Computed values

Ti2TaNi in P4/mmm, no. 123
functional: vdW-DF2
density of electronic states g(E) within roughly 0.4 eV on either side of the Fermi level: 1.037 states/eV per atom

Rh3Ge2 in P-3m1, Sn substituting for Ge, 1 in 12
functional: WC
remark: doubtful
density of electronic states g(E) within roughly 0.4 eV on either side of the Fermi level: 0.328 states/eV per atom

TaRuPd2 in P4/mmm, no. 123, Ni(Ru), 1 in every 8 substituted
functional: DFT (LDA)
density of electronic states g(E) within roughly 0.4 eV on either side of the Fermi level: 0.582 states/eV per atom

Nb6CN5 in P-6m2, no. 187
functional: hybrid DFT (HSE06)
density of electronic states g(E) within roughly 0.4 eV on either side of the Fermi level: 0.230 states/eV per atom

C15 TaV2
functional: DFT (r2SCAN)
density of electronic states g(E) within roughly 0.4 eV on either side of the Fermi level: 1.361 states/eV per atom

Ti12PtIn3 in P4/mmm, no. 123, neutral V(Ti) (site 1 of 5), 32-atom simulation cell
functional: hybrid DFT (HSE06)
density of electronic states g(E) within roughly 0.4 eV on either side of the Fermi level: 0.848 states/eV per atom

Pd2Te3 in R-3m, no. 166, neutral V(Te) (6-fold site), 35-atom simulation cell
functional: HSE12s
density of electronic states g(E) within roughly 0.4 eV on either side of the Fermi level: 0.473 states/eV per atom

tetragonal Rh2CoSb
functional: DFT (r2SCAN)
density of electronic states g(E) within roughly 0.4 eV on either side of the Fermi level: 0.357 states/eV per atom
spin polarization near the Fermi level: -5.41 %
largest local spin magnetic moment μ_spin: 1.978 μB
experiment: ordered moment 1.95 μB (single crystal, for Co, 25 K, XMCD sum rules)